VMoGe4 (Cmmm, orthorhombic)
functional: DFT-PBEsol
remark: without LO-TO splitting
top optical phonon: 281 cm⁻¹

N (C2/c)
functional: rVV10
remark: without LO-TO splitting
top optical phonon: 2317 cm⁻¹
measured: N2 (Pa-3): highest zone-centre phonon 2328 cm⁻¹ (Raman)

Ca2MgNP (P4/mmm, tetragonal)
functional: DFT-PBEsol
remark: without LO-TO splitting
top optical phonon: 586 cm⁻¹

Ba2CoZnO2Se2 (P3m1, trigonal), using the Sr2CoZnO2Se2 cell parameters
functional: DFT-PBEsol
remark: without LO-TO splitting
top optical phonon: 647 cm⁻¹

HfCu (Pmma, orthorhombic)
functional: PET-OMAD-S (machine-learned potential)
remark: doubtful; without LO-TO splitting
top optical phonon: 162 cm⁻¹

Co2AlSi (Fm-3m), +1.6% biaxial strain in the (110) plane
functional: DFT-PBEsol
remark: without LO-TO splitting
top optical phonon: 373 cm⁻¹

YTaGe (P4/nmm, tetragonal)
functional: DFT-HSE06
remark: without LO-TO splitting
top optical phonon: 213 cm⁻¹

ordered In0.25Al0.75Sb (I4/mmm, tetragonal)
functional: DFT-PBEsol
remark: without LO-TO splitting
top optical phonon: 248 cm⁻¹

TiRhCuSi2 (I-4m2)
functional: DFT-PBEsol
remark: without LO-TO splitting
top optical phonon: 571 cm⁻¹

GaBP2 (P-4m2)
functional: DFT-PBEsol
remark: without LO-TO splitting
top optical phonon: 676 cm⁻¹

Ti3Ag (Pm-3n, cubic), (001) biaxial strain, ε∥ = -3%, ε⊥ = 0
functional: DFT-r2SCAN
remark: without LO-TO splitting
top optical phonon: 318 cm⁻¹

HfW2SiC4 (P3m1)
functional: DFT-PBEsol
remark: without LO-TO splitting
top optical phonon: 790 cm⁻¹

A15 V3Ir (Pm-3n), +2.25% shear strain between [001] and [110]
functional: DFT-HSE06
remark: without LO-TO splitting
top optical phonon: 332 cm⁻¹

Sc2ZnIn (P4/mmm, tetragonal), shear strain of +2.25% between the [100] and [001] directions
functional: DFT-r2SCAN
remark: without LO-TO splitting
top optical phonon: 229 cm⁻¹

chalcopyrite zinc tin nitride (I-42d, tetragonal), 2.5 GPa
functional: DFT-r2SCAN
remark: without LO-TO splitting
top optical phonon: 673 cm⁻¹

AgAu2PS4 (I-42m, tetragonal)
functional: DFT-r2SCAN
remark: without LO-TO splitting
top optical phonon: 453 cm⁻¹

zirconium(IV) selenide (R-3m, rhombohedral)
functional: r2SCAN+D3(BJ)
remark: without LO-TO splitting
top optical phonon: 265 cm⁻¹

tetragonal barium dioxide, biaxially strained by -1.5% in the (110) plane
functional: DFT-PBEsol
remark: without LO-TO splitting
top optical phonon: 931 cm⁻¹
measured: unstrained BaO2 (I4/mmm): highest zone-centre phonon 843 cm⁻¹ (powder, Raman)

beta-Ge3N4 (P63/m)
functional: DFT-r2SCAN
remark: without LO-TO splitting
top optical phonon: 916 cm⁻¹
measured: Ge3N4 (Fd-3m): highest zone-centre phonon 854 cm⁻¹ (polycrystal, Raman)

Cr2Sn (I4/mmm, tetragonal)
functional: PET-OMat-S (machine-learned potential)
remark: without LO-TO splitting
top optical phonon: 296 cm⁻¹

KLaIn2Br6 (R3, rhombohedral), using the KYIn2Br6 cell parameters
functional: DFT-PBEsol
remark: without LO-TO splitting
top optical phonon: 160 cm⁻¹

ordered Cd0.75Zn0.25S0.25Te0.75 (R3m, rhombohedral), biaxially strained by +3% in the (11-20) plane
functional: DFT-HSE06
remark: without LO-TO splitting
top optical phonon: 254 cm⁻¹

CoMn3Ni4 (P4/mmm, tetragonal), uniaxially strained by +0.8% along [110]
functional: MEAM (force field)
remark: not the ground state; without LO-TO splitting
top optical phonon: 289 cm⁻¹

CsCd4P3 (P4/mmm)
functional: PET-OMat-S (machine-learned potential)
remark: without LO-TO splitting
top optical phonon: 248 cm⁻¹

HfZrPtS6 (P3m1, trigonal)
functional: rVV10
remark: without LO-TO splitting
top optical phonon: 335 cm⁻¹

SrTiPt2Ga (I-4m2), -1% biaxial strain in the (001) plane
functional: HISS
remark: without LO-TO splitting
top optical phonon: 244 cm⁻¹

Ta4NiCo (I422, tetragonal), uniaxially strained by +0.5% along [001]
functional: DFT-HSE06
remark: without LO-TO splitting
top optical phonon: 334 cm⁻¹

scheelite-type rubidium pertechnetate (I41/a, tetragonal)
functional: PET-OMAD-S (machine-learned potential)
remark: without LO-TO splitting
top optical phonon: 923 cm⁻¹

TiAuZnSi (Pmmm, orthorhombic)
functional: SG4
remark: without LO-TO splitting
top optical phonon: 332 cm⁻¹

Ba3Cu2Cd2As4 (P-3m1, trigonal)
functional: DFT-r2SCAN
remark: without LO-TO splitting
top optical phonon: 175 cm⁻¹

ordered Ge0.4Sn0.6 (R3m, rhombohedral)
functional: PET-OMAD-S (machine-learned potential)
remark: without LO-TO splitting
top optical phonon: 222 cm⁻¹

lanthanum diselenide (C2/m, monoclinic)
functional: DFT (LDA)
remark: without LO-TO splitting
top optical phonon: 221 cm⁻¹